Calculated properties

formula  space group  case  method  remark  result  experiment
Co₃EuGa₂  #191  -  PBE+U  -  net magnetic moment μ 0.82 Bohr magnetons per atom  -
Pd5AlI2  -  sheet, -0.75% uniaxial strain in its plane, at right angles to a shortest lattice vector  PBEsol  -  E_vac − EF 4.31 eV  -
NbSi₈Ti₄Zr₃  #25  ε_biax = -0.8% in the (001) plane  PBE  -  lattice parameter a 3.709 Å; b-axis length 7.580 Å; c-axis length 9.107 Å; ρ_calc 5.077 g cm⁻³; nearest-neighbor distance averaged over all atoms 2.624 Å; minimum first-shell distance around Zr 2.694 Å  -
CoCrTa  #156  -  SCAN  -  net magnetic moment μ 1.27 Bohr magnetons per atom  -
Ruddlesden-Popper Mo₂O₇Sr₃  -  -  PBE  -  volume 13.7 Å^3/atom  -
BaO₆Sb₂  #162  ε_biax = +2.4% in the (0001) plane  r2SCAN  without LO-TO splitting  highest phonon wavenumber at q = 0 (without LO–TO splitting) 648 1/cm  -
Se₁₀Sn₂Ti₂W  -  isolated sheet  LDA  -  E_vac − EF 5.68 eV  -
NaP₄ScZn₄  #10  -  r2SCAN  -  harmonic average of the effective mass of holes over crystal directions 0.231 m₀; G_Hill 50.53 GPa; VRH-averaged elastic modulus E 124.4 GPa; Poisson's ratio νH in the Hill approximation 0.231; speed of sound (longitudinal, polycrystalline) 5.834 km s⁻¹  -
Li₂MgO₇Sb₂  #139  at a pressure of 6 GPa  PBE  -  volume 11.2 Å^3/atom  -
rock salt CV  -  -  GFN1-xTB (tight binding)  -  volume 8.8 Å^3/atom  volume = 9.14 Å³/atom (diffraction)
NiPbTh  #189  -  PET-OMat-S (machine-learned potential)  -  B0 92 GPa  -
SSe₅Ti₃  #156  -  r2SCAN+rVV10  doubtful: it includes the strain energy of another functional's geometry  formation energy per atom -1.34 eV atom⁻¹  -
PtSn  Pm-3m  on the lattice of CoSn  LDA  -  C44 118.6 GPa; Poisson's ratio νH in the Hill approximation 0.442  -
GeO₆PbTi₂  #123  cell parameters taken from PbGeHf₂O₆  PBEsol  -  theoretical lowest direct band-gap energy E_dir 1.668 eV  -
Nb₂Ru₅Ta₂Ti  #123  -  r2SCAN  -  formation energy per atom -0.42 eV atom⁻¹  -
cubic perovskite HfO₃Sr  -  +1.6% [110] uniaxial strain, lateral dimensions fixed  PBE  -  nearest-neighbor distance averaged over all atoms 2.247 Å; minimum first-shell distance around O 2.069 Å; distance from oxygen to the furthest atom in its first coordination sphere 2.086 Å  -
C₃Ga₃Sc  #194  -  PET-OMat-S (machine-learned potential)  -  lowest zone-centre optic mode frequency (negative when imaginary) 71.05 1/cm  -
FeSi-type CoGe  -  at a pressure of 15 GPa  SevenNet-0 (machine-learned potential)  without LO-TO splitting  highest phonon wavenumber at q = 0 (without LO–TO splitting) 295 1/cm  -
FeHSe₂  #58  ε_biax = +1% in the (001) plane  PBE  -  distance from iron to the furthest atom in its first coordination sphere 2.466 Å; ε⊥ (normal to the (001) plane) -0.589 %  -
Ba₃Sn₂Te₇  #139  at a pressure of 1 GPa  PBEsol  -  volume 35.2 Å^3/atom  -
Cd7MgSe8  P3m1  -  PET-OMat-S (machine-learned potential)  -  G_Hill 15.79 GPa; VRH-averaged elastic modulus E 42.45 GPa; C11 67.75 GPa; C12 37.53 GPa; C13 30.82 GPa; C33 73.73 GPa  -
Si₂Sr  #164  -  r2SCAN  -  formation energy per atom -0.42 eV atom⁻¹  Si2Sr (I41/amd): formation enthalpy = -0.4177 eV/atom (298 K, Knudsen effusion mass spectrometry and weight loss)
PdPtSi  #216  +3% [001] uniaxial strain, lateral dimensions fixed  PET-MAD-S 1.6 (machine-learned potential)  without LO-TO splitting  highest phonon wavenumber at q = 0 (without LO–TO splitting) 292 1/cm  -
AuCu₂Sn  #40  -  PBEsol  -  lattice parameter a 4.322 Å; b-axis length 10.16 Å; c-axis length 5.709 Å; ρ_calc 11.73 g cm⁻³; nearest-neighbor distance averaged over all atoms 2.623 Å  -